PET-OMat-S (machine-learned potential) gives Ba₂IrO₄ (I4/mmm, #139) ((001) biaxial strain, ε = +2%) a total energy per atom referenced to zero strain of 7.862 meV/atom and an avg. in-plane stress (+ = tension) of 3.697 GPa.
PET-OMat-S (machine-learned potential) gives Hf3NbN4 (Fmmm) an atomic volume of 11.5 Å³/atom.
PBEsol+SOC gives TiMnSe₄ (C2/m, #12) an electronic density of states near the Fermi level (within about 0.2 eV) of 0.425 states/eV per atom, a maximum spin magnetic moment on a single atom of 2.931 Bohr magnetons and a maximum absolute m_orb over all atomic sites of 0.045 Bohr magnetons.
rev-vdW-DF2 predicts that ZrTiWTe₆ (P3̄1c, #163) has a formation enthalpy of -0.47 eV/atom.
GAM predicts that PdIn (Pm3̄m, #221) has a reflectance at 589 nm of 47.62 %, a refractive index at a wavelength of 589 nm of 2.136, an extinction coefficient at 589 nm of 2.545, a refractive index at a wavelength of 193 nm of 1.328 and an extinction coefficient at 193 nm of 2.093.
r2SCAN+D3(BJ)-ATM predicts that Ru₇Ge₃Si (P6̄m2, #187) has a formation enthalpy of -0.03 eV/atom.
HSE12 predicts that CoLi₇ (Fm3̄m, #225) (remark: not the ground state) has an electronic density of states near the Fermi level (within about 0.2 eV) of 0.355 states/eV per atom, a spin polarisation near the Fermi level of 0.59 % and a maximum spin magnetic moment on a single atom of 2.072 Bohr magnetons.
PBEsol predicts that Hf₃TaAu₈ (Immm, #71) has a formation enthalpy of -0.42 eV/atom.
r2SCAN+rVV10 predicts that Mg2TeCl2 (P-3m1) has a formation enthalpy of -1.63 eV/atom.
r²SCAN gives Mg₄SnSiO₈ (P3m1, #156) (+1% strain applied along the [11̄00] axis) a strain averaged over the two transverse directions of -0.342 %.
SevenNet-l3i5 (machine-learned potential) predicts that PdTl₆ (P4/mmm, #123) has a formation enthalpy of -0.03 eV/atom.
PBEsol predicts that Sc₄SeTe₂ (R3̄m, #166) ((112̄0) biaxial strain, ε = -0.5%) has an electronic density of states near the Fermi level (within about 0.2 eV) of 1.038 states/eV per atom, a total energy per atom referenced to zero strain of 0.545 meV/atom and an avg. in-plane stress (+ = tension) of -0.691 GPa.
RPA@r2SCAN gives WTi4 (C2/m) a formation enthalpy of 0.06 eV/atom.
r²SCAN predicts that In₄SiO₈ (C2/m, #12) (under 16 GPa pressure) has a longest Si bond length in the first coordination shell of 1.657 Å and a volume change of -12.86 %.
TASK gives Ba₃SSe₂ (P3̄m1, #164) ((112̄0) biaxial strain, ε = -1%) a calculated minimum direct band gap of 3.594 eV.
r²SCAN gives Nb₂Mo₂CN₃ (P3m1, #156) an atomic volume of 10.6 Å³/atom.
PBEsol predicts that Mn₈Cr (I4/mmm, #139) has an electronic density of states near the Fermi level (within about 0.2 eV) of 1.782 states/eV per atom, a spin polarisation near the Fermi level of 31.49 % and a maximum spin magnetic moment on a single atom of 0.974 Bohr magnetons.
HSE06+D3(BJ) gives C₁₂H₁₆Cl₂CuN₄O₈ (P1̄, #2) a formation enthalpy of -0.14 eV/atom.
HSE12s predicts that beta-PbO₂ (+1% biaxial strain parallel to (110), zero out-of-plane strain) has a calculated band gap Eg of 0.00 eV. In experiments on unstrained PbO2 (β, P42/mnm), the optical gap is 1.7 eV.
PBEsol gives TaAs2 (C2/m) a calculated band gap Eg of 0.00 eV.
PBEsol predicts that FeTi₂Si₂ (Immm, #71) has an electronic density of states near the Fermi level (within about 0.2 eV) of 0.720 states/eV per atom.
Stillinger-Weber (force field) gives ZnTe (P6422) (-1.2% biaxial strain in the (11-20) plane) (remark: doubtful: it relaxed to a cell whose proportions differ from the given one's by over 8%) a total energy per atom referenced to zero strain of 1.680 meV/atom and an avg. in-plane stress (+ = tension) of -0.898 GPa.
PBEsol gives ZrNi₂Ge (P6₃/mmc, #194) a formation enthalpy of -0.68 eV/atom.
HSE06 gives Zr4Ir4Si3Ge (Pm) (-4.5% uniaxial strain along [100], other dimensions held) a calculated band gap Eg of 0.00 eV.
LAK predicts that Cd5HgS3Te3 (Cm) (-0.8% biaxial strain in the (001) plane) has an electron band mass of 0.12 m₀.
PET-OMat-S (machine-learned potential) predicts that MnPd₃PtNi₃ (P4̄m2, #115) has a lowest Γ-point phonon frequency excluding acoustic modes (imaginary reported as negative) of 98.49 cm-1.
PBEsol gives Cr₂TiTaN₄ (Cm, #8) a formation enthalpy of -1.01 eV/atom.
HSE06+D3 predicts that SbS₂ (C2/m, #12) has an atomic volume of 23.2 Å³/atom.
r2SCAN+rVV10 gives PdSe2 (P63/mmc) an atomic volume of 21.0 Å³/atom. In experiments on PdSe2 (Pbca), the volume is 21.20 Å³/atom (diffraction).
MACE-MPA-0 (machine-learned potential) gives ZrCrGe (I4/mmm, #139) (remark: not the ground state; without LO-TO splitting) a top zone-centre optical mode of 265 cm-1.
SevenNet-l3i5 (machine-learned potential) predicts that SmSeF (P4/nmm, #129) has a formation enthalpy of -2.91 eV/atom.
r²SCAN gives Li₄CuBr₅ (R3m, #160) (+2% strain applied along the [112̄0] axis) an electron band mass of 0.38 m₀.